Computed values

- NiCoPdPt [Imma]: PET-OMat-S (machine-learned potential) ΔHf -0.03 eV/atom
- Ti₂HfO [Cmmm]: PBEsol ΔHf -1.52 eV/atom
- ordered Mg₀.₂₅Cd₀.₂₅Hg₀.₅Se [I4̄2m]: GLLB-SC conduction-band effective mass 0.08 mₑ
- RhO₂F₆ [P1̄]: rVV10 (remark: without LO-TO splitting) highest Γ-point phonon frequency 1558 cm-1
- ordered CuIn₀.₅Al₀.₅Te₀.₅Se₁.₅ [P1]: HSE06 average volume per atom 24.7 Å^3/atom
- Ge₃C [R3m], -2.25% axial strain along [112̄0] at fixed cross-section: PBEsol electron-phonon coupling parameter 0.411, electron mean free path λ (300 K) 6.428 nm
- ScB₃N₄ [Pm]: r2SCAN (remark: doubtful) mean clamped-ion dielectric constant 6.354, directionally averaged long-wavelength refractive index 2.521
- Ti₂ZrScP₂ [I4mm]: optB88-vdW electronic DOS in a window of about ±0.2 eV centered on the Fermi energy 0.753 states/eV per atom
- zinc silicate [Cmc2₁]: SevenNet-0+D3(BJ) (machine-learned potential) average volume per atom 9.1 Å^3/atom [experimental value: Zn2SiO4 (R-3): volume 12.46 Å³/atom (diffraction)]
- AsSeBr [P2₁/m], at the lattice parameters of AsSeCl: rev-vdW-DF2 lowest zone-center optical phonon frequency (negative if imaginary) 72.65 cm-1
- Sc₂SeS₂ [Fdd2]: LDA hole effective mass mh* harmonically averaged over directions 0.371 mₑ
- SrMg2CuGa [I4mm]: r2SCAN density 3.867 g cm⁻³, average nearest-neighbor distance 2.747 angstrom, unit-cell edge length a 4.473 angstrom, c lattice constant 11.57 angstrom, mean Cu-site bond distance (CN = 5) 2.688 angstrom
- CaAu2AgZn2 [P-3m1], -2% biaxial strain in the (0001) plane: r2SCAN average volume per atom 18.9 Å^3/atom
- In₂Ba₃O₆ [I4/mmm], +1.5% shear deformation between [110] and [001]: BEEF-vdW total energy per atom referenced to zero strain 0.478 meV/atom, shearing stress 0.558 GPa
- chalcopyrite magnesium silicon phosphide: r2SCAN lowest zone-center optical phonon frequency (negative if imaginary) 133.2 cm-1, lattice thermal conductivity (κxx + κyy + κzz)/3 at room temperature 26.93 W/(m K), κph(300 K) perpendicular to the c axis 26.95 W/(m K), lattice contribution to the c-axis thermal conductivity at room temperature 26.90 W/(m K), isotopically pure lattice thermal conductivity κ_pure at room temperature, averaged over x, y and z 27.59 W/(m K)
- Al₄Cu₂Rh [Cmmm]: LDA electronic DOS in a window of about ±0.2 eV centered on the Fermi energy 0.238 states/eV per atom